{"formula": "Ba₂HgAs₂", "sg": "Cmc2₁", "case": "biaxially strained by -0.8% in the (001) plane", "xc": "M08-SO", "calculated VBM–CBM gap [eV]": 1.76}
{"formula": "Ga₅Al₃NSb₇", "sg": "Pmm2", "xc": "HSE06 hybrid DFT", "calculated VBM–CBM gap [eV]": 0.00}
{"formula": "CuIrI₆", "sg": "C2/m", "xc": "DFT-LDA", "calculated VBM–CBM gap [eV]": 0.00}
{"formula": "ZrNi₂Si₂", "sg": "I4/mmm", "case": "biaxially strained by -2% in the (100) plane", "xc": "DFT-LDA", "calculated VBM–CBM gap [eV]": 0.00}
{"formula": "C₈H₉NSe", "sg": "P-1", "xc": "DD-RSH-CAM", "calculated VBM–CBM gap [eV]": 4.15}
{"formula": "LiZrIrSn", "sg": "P4₂/mmc", "xc": "HSE06 hybrid DFT", "calculated VBM–CBM gap [eV]": 0.00}
{"formula": "C₄H₇BrAtNS₂", "sg": "Cc", "xc": "SCAN0", "calculated VBM–CBM gap [eV]": 4.29}
{"formula": "Ni₆PtPd", "sg": "Cm", "xc": "HSE06 hybrid DFT", "calculated VBM–CBM gap [eV]": 0.00}
{"formula": "BaTiSe3", "sg": "P3m1", "case": "+4.5% shear strain between [0001] and [11-20]", "xc": "GW (G0W0 from PBEsol)", "calculated VBM–CBM gap [eV]": 1.13, "experimental value": "unstrained BaTiSe3 (P31c): band gap = 0.2 eV (lowest absorption edge in polarised infrared transmission)"}
{"formula": "Ag2MgSiO4", "sg": "I-4", "case": "at 8 GPa", "xc": "HSE06 hybrid DFT", "calculated VBM–CBM gap [eV]": 2.41}
{"formula": "Ba₃Ag₂Sb₄", "sg": "C2/m", "case": "applied [001]–[010] shear of +4.5%", "xc": "HISS+SOC", "calculated VBM–CBM gap [eV]": 0.00}
{"formula": "In₄N₃P", "sg": "Cc", "xc": "WC", "calculated VBM–CBM gap [eV]": 0.00}
{"formula": "Cs₂CrClBr₅", "sg": "I4mm", "case": "biaxially strained by -2.4% in the (001) plane", "xc": "rev-vdW-DF2+U", "calculated VBM–CBM gap [eV]": 0.00}
{"formula": "Ti3In", "sg": "P4/mmm", "xc": "HISS", "calculated VBM–CBM gap [eV]": 0.00}
{"formula": "Ge₆STe₅", "sg": "C2/m", "xc": "HSE06 hybrid DFT", "calculated VBM–CBM gap [eV]": 0.40}
{"formula": "V₅CrFe₄", "sg": "P4/mmm", "xc": "TM", "calculated VBM–CBM gap [eV]": 0.00}
{"formula": "Sr₂ScIn₃O₈", "sg": "R-3m", "xc": "DD-r2SCANH", "calculated VBM–CBM gap [eV]": 4.69}
{"formula": "RuPt₄NiAl₄", "sg": "Amm2", "xc": "HSE06 hybrid DFT", "calculated VBM–CBM gap [eV]": 0.00}
{"formula": "Ti₃MoAl₂", "sg": "P-3m1", "xc": "HSEsol", "calculated VBM–CBM gap [eV]": 0.00}
{"formula": "IrNiCu₂", "sg": "C2/m", "xc": "SCAN+rVV10", "calculated VBM–CBM gap [eV]": 0.00}
{"formula": "In5Ga3As8", "sg": "C2/m", "case": "on the lattice of In5Ga3Sb8", "xc": "BEEF-vdW", "calculated VBM–CBM gap [eV]": 0.00}
{"formula": "GaSb", "sg": "P4₂/mnm", "xc": "DFT (PBEsol)", "remark": "doubtful: the gap is so narrow that the bands may be crossed or inverted", "calculated VBM–CBM gap [eV]": 0.06, "experimental value": "GaSb (zincblende, F-43m): band gap = 0.75 eV (300 K, direct)"}
{"formula": "HfTiZr₂Ta₄Ge₄", "sg": "P4mm", "xc": "optB88-vdW", "calculated VBM–CBM gap [eV]": 0.00}
{"formula": "TaW₅Cr", "sg": "Fmm2", "xc": "r2SCAN+rVV10", "calculated VBM–CBM gap [eV]": 0.00}
{"formula": "BaSr₂O₃", "sg": "Immm", "case": "chemically ordered, Imm2", "xc": "RS-DDH+SOC", "calculated VBM–CBM gap [eV]": 4.79}
{"formula": "TiAg₅", "sg": "Cmmm", "case": "constrained to the MnAg₅ lattice", "xc": "HSE06 hybrid DFT", "calculated VBM–CBM gap [eV]": 0.00}
{"formula": "F", "sg": "I4/m", "case": "under 2 GPa", "xc": "rev-vdW-DF2", "calculated VBM–CBM gap [eV]": 2.37}
{"formula": "PtNiCuAl", "sg": "Pmmm", "xc": "r2SCAN meta-GGA", "calculated VBM–CBM gap [eV]": 0.00}
{"formula": "PtZrMoSe6", "sg": "P3m1", "xc": "DFT-LDA", "calculated VBM–CBM gap [eV]": 0.00}
{"formula": "MnSiN₂", "sg": "P6₃/mmc", "case": "constrained to the MnCN₂ lattice", "xc": "HSE06 hybrid DFT", "calculated VBM–CBM gap [eV]": 0.00, "experimental value": "unstrained MnSiN2 (Pna21): band gap = 3.5 eV (powder, diffuse reflectance)"}
{"formula": "MgTiN₂", "sg": "Pnma", "xc": "HSE06 hybrid DFT", "calculated VBM–CBM gap [eV]": 1.65}
{"formula": "antifluorite K2ReCl6", "sg": "Fm-3m", "case": "-1.5% uniaxial strain along [001]", "xc": "GW (G0W0 from r2SCAN)", "remark": "not the ground state", "calculated VBM–CBM gap [eV]": 3.74}